First-principles data

YAgSeTe in Cmm2, orthorhombic, neutral Y self-interstitial, 32-atom cell, from the pure elements by DFT-PBEsol → defect formation energy -0.36 eV
ZrSn$_2$Se$_6$ in R-3, rhombohedral by BEEF-vdW (remark: doubtful: it includes the strain energy of another functional's geometry) → heat of formation -0.58 eV atom⁻¹
TaNO in I41md by OFR2 → volume per atom 13.1 Å³/atom [experiment: TaNO (P21/c): volume = 10.76 Å³/atom (diffraction)]
Ge$_6$S$_3$Se$_2$Te in Cm, monoclinic by DFT-PBEsol → unit cell dimension a 12.89 Å, cell parameter along the b axis 3.880 Å, unit-cell edge length c 11.24 Å, lattice angle β of the conventional cell 112.1 deg